First-principles data

Compound & Space group & Case & measured & Functional & Remark & Result \\
\hline
wurtzite gallium phosphide & - & $\mathrm{Ta_{Ga}}$, site fraction 1/18 & - & r²SCAN & - & substitution energy E$_{sub}$ 2.0 eV \\
ordered NaCl$_{0.8}$Br$_{0.2}$ & C2/m & (010) surface, 8.0 Å slab & - & r2SCAN+D3(BJ) & - & VBM depth below vacuum 6.5 eV \\
scandium oxyiodide & - & two-dimensional (2D) nanosheet & - & HISS & - & calculated largest gap near E$_{F}$ 3.568 eV; calculated energy gap between occupied and unoccupied states 3.568 eV \\
CrCo$_{5}$Al$_{4}$ & P4/mmm & (101) surface, 11.1 Å slab & - & PBEsol & - & density of states within about 0.2 eV of the Fermi energy 0.729 states/eV per atom; electron spin polarization in an energy window around E$_{F}$ 32.54 %; largest local magnetic moment (spin contribution) 1.456 Bohr magnetons \\
potassium cyanide & Cc & (010) surface, 8.7 Å slab & - & LDA & doubtful: it includes the strain energy of another functional's geometry & surface energy 0.3 J m-2 \\
CaCu$_{2}$Si & R-3m & (10-10) surface, 5.9 Å slab & - & HSE06 & doubtful: it includes the strain energy of another functional's geometry & surface energy 1.4 J m-2 \\
Sn$_{3}$CdS$_{4}$ & Pm-3m & - & - & r²SCAN & - & density of states within about 0.4 eV of the Fermi energy 0.129 states/eV per atom \\
Ba$_{3}$LaS$_{4}$ & P2/c & (010) surface, 8.7 Å slab & - & r²SCAN & - & surface energy 0.7 J m-2 \\
MoIr$_{2}$Al & P4/mmm & (110) surface, 8.0 Å slab & - & HISS & - & density of states within about 0.2 eV of the Fermi energy 0.437 states/eV per atom \\
ordered In$_{0.75}$Ga$_{0.25}$P & R3m & neutral $\mathrm{V_{P}}$ (site 3 of 8), 48 atoms per supercell & In0.75Ga0.25P (P63mc): band gap 1.6 eV (nanostructure, 10 K, photoluminescence assigned to band-to-band emission) & HSE06 & - & calculated largest gap near E$_{F}$ 0.688 eV; calculated energy gap between occupied and unoccupied states 0.000 eV; largest local magnetic moment (spin contribution) 0.091 Bohr magnetons \\
Ag$_{5}$Sn & R32 & $\mathrm{Pb_{Ag}}$ (next to 10 Ag and 2 Sn), site fraction 1/20 & - & r2SCAN+SOC & - & density of states within about 0.4 eV of the Fermi energy 0.268 states/eV per atom \\
Mg$_{3}$ZrPt$_{2}$ & Pmc2$_{1}$ & neutral $\mathrm{Mg_{Pt}}$ (next to 5 Mg and 4 Zr), 24-atom host supercell, chemical potentials taken from the elemental phases & - & PET-OMat-S (machine-learned potential) & - & defect formation enthalpy ΔH$_{f}$ 3.0 eV \\
Ga$_{5}$Al$_{2}$As$_{5}$Sb$_{2}$ & Cm & neutral $\mathrm{V_{Sb}}$ (next to 4 Ga), 42 atoms per supercell & - & HSEsol & - & calculated energy gap between occupied and unoccupied states 0.000 eV; largest local magnetic moment (spin contribution) 0.107 Bohr magnetons \\
Mn$_{2}$Ni$_{2}$Co & Cm & - & - & BEEF-vdW & - & density of states within about 0.4 eV of the Fermi energy 1.394 states/eV per atom; electron spin polarization in an energy window around E$_{F}$ -26.51 %; largest local magnetic moment (spin contribution) 1.410 Bohr magnetons \\
VPt$_{12}$Au$_{3}$ & P4/mmm & neutral $\mathrm{v_{Pt}}$ (site 2 of 5), 32 atoms per supercell & - & vdW-DF3-opt1 & - & density of states within about 0.4 eV of the Fermi energy 1.139 states/eV per atom \\
NaAgTa$_{2}$N$_{4}$ & I-4 & - & - & PBEsol & - & mean electronic dielectric constant ε$_{∞}$ 7.221; orientationally averaged refractive index in the long-wavelength limit 2.687 \\
NbAu$_{2}$ & Cmcm & (001) surface, 7.2 Å slab & - & PET-MAD-S 1.6 (machine-learned potential) & - & surface energy 1.3 J m-2 \\
ZrTi2Co2Si3 & Cmcm & - & - & LDA & doubtful: it includes the strain energy of another functional's geometry & formation energy per atom -0.9 eV per atom \\
H1 O2 Rb1 S1 & C2/m & Ra$_\text{Rb}$ center (5-fold site), 1-in-8 replacement & - & HSE06 & - & calculated largest gap near E$_{F}$ 1.812 eV; calculated energy gap between occupied and unoccupied states 1.812 eV; M$_{tot}$ per cell 1 Bohr magnetons; largest local magnetic moment (spin contribution) 0.337 Bohr magnetons \\
Hf2Pt3Pd & P4mm & (110) surface, 7.2 Å film & - & PBEsol & - & surface energy 1.6 J m-2 \\
Zr$_{5}$MnSb$_{2}$ & I4/mcm & (100) surface, 11.0 Å slab & - & r²SCAN & doubtful & work function φ 4.0 eV \\
FeRu2Ir8 & Cm & - & - & PBEsol & not the ground state & avg. distance from Fe to its 12 NNs 2.671 Å; avg. distance from Ru to its 12 NNs 2.686 Å \\
MnCoGe & P6$_{3}$/mmc & $\mathrm{W_{Ge}}$, site fraction 1/12 & - & SevenNet-l3i5 (machine-learned potential) & - & substitution energy E$_{sub}$ 0.8 eV \\
lutetium niobate & C2/m & (001) surface, 6.7 Å slab & - & PBEsol & - & VBM depth below vacuum 7.2 eV \\